First-principles data

(0 0 1) anticotunnite Li₂O surface, d_slab = 11.7 Å by HSE12s -> theoretical band gap 4.04 eV; vs observed: bulk Li2O (Fm-3m): band gap = 8.0 eV (single crystal)
(112̄0) HfZrC surface (P3m1, trigonal), d_slab = 6.5 Å by DFT-HSE06 -> theoretical band gap 0.00 eV
La₄YSn₃ (I4/mcm, tetragonal) by r2SCAN+SOC -> theoretical band gap 0.00 eV
Li₄SrBi₂ (R3̄m, rhombohedral) by rev-vdW-DF2 -> theoretical band gap 0.42 eV
(1 0 0) SrYGa₄ surface (I4̄m2, tetragonal), d_slab = 8.4 Å by DFT-PBEsol -> theoretical band gap 0.00 eV
CuAlSe2 (P42/m), (101) surface, 12.5 Å film by DFT-HSE06 -> theoretical band gap 3.52 eV; vs observed: bulk CuAlSe2 (I-42d): band gap = 2.67 eV (295 K)
hcp Au (P6₃/mmc, hexagonal) by DFT-HSE06 -> theoretical band gap 0.00 eV; vs observed: Au (Fm-3m): band gap = 0 eV (a metal, no gap)
(0 0 1) MnFe₂Pt₈ surface (C2/m, monoclinic), d_slab = 11.8 Å by DFT-HSE06 -> theoretical band gap 0.00 eV
(0 1 0) ScHf₂Zr₃N₆ surface (C2/m, monoclinic), d_slab = 14.4 Å by r2SCAN+SOC -> theoretical band gap 0.00 eV
Ru4Co5 (I4/mmm) by HSEsol -> theoretical band gap 0.00 eV
MgCdPbHgSe4 (I-4) by DFT-PBEsol -> theoretical band gap 1.01 eV
ScTiIr, thin (001)-oriented layer, roughly 8 angstroms thick, using the ordered phase's crystallographic axes, outermost scandium atoms replaced by zirconium by DFT-PBEsol -> theoretical band gap 0.00 eV